When lanthanum vanadate in I41/a is calculated with AM05, the calculated direct band gap is 3.170 eV.
When Ga8TeSe4S3 in P3m1 is calculated with r²SCAN+rVV10, the calculated direct band gap is 0.652 eV.
When AsFCl2 in Cm is calculated with DD-RSH-CAM, the calculated direct band gap is 6.420 eV.
We ran hybrid DFT (HSE06) on Li2CdGeTe4 in I-42m and found that its calculated direct band gap is 1.579 eV.
We ran B1WC on AgAlSiTe4 in I-4 and found that its calculated direct band gap is 2.518 eV.
When LiCaCl3 in Cmc21 is calculated with r²SCAN+D3(BJ), the calculated direct band gap is 6.125 eV.
We ran DFT (r2SCAN) on AuIF6 in Fm-3m and found that its calculated direct band gap is 1.722 eV.
We ran hybrid DFT (HSE06) on a sheet of ScSbSe3 (-0.8% biaxial strain in its plane) and found that its calculated direct band gap is 1.903 eV.
We ran r²SCAN+D3(BJ) on C4H20B4Cl2N2O6 in P-1 (at 3 GPa) and found that its calculated direct band gap is 4.261 eV.
We ran DFT (LDA) on MgAsF5 in Immm and found that its calculated direct band gap is 2.892 eV.
When germanium monosulfide in Imm2 is calculated with hybrid DFT (HSE06), the calculated direct band gap is 1.703 eV. Experiment gives GeS (Pnma) a smallest direct gap of 1.6 eV (single crystal, room-temperature absorption).
We ran LAK on HfPtSSe3 in Cm and found that its calculated direct band gap is 1.502 eV.
We ran GLLB-SC on stishovite (silica) in P42/mnm and found that its calculated direct band gap is 8.617 eV. Measurements on SiO2 (P42/mnm) find an optical gap of 8.75 eV (single crystal, 290 K, optical absorption threshold).
We ran HSE06+D3(BJ) on Se in C2/c (+1% biaxial strain in the (001) plane, other dimensions held) and found that its calculated direct band gap is 1.857 eV. Experiment gives unstrained Se (P3221) a smallest direct gap of 1.95 eV (at an unstated temperature).
We ran HSE12s on Ga2TeSe in P-3m1 (remark: doubtful: the result may owe much to the strain of another method's geometry) and found that its calculated direct band gap is 1.067 eV. Experimentally, GaTe0.5Se0.5 (alloy, monoclinic, C2/m) has a band gap of 1.8 eV (nanostructure, photoluminescence).
When FeSn2C6P6 in P-31m is calculated with DFT (LDA), the calculated direct band gap is 0.914 eV.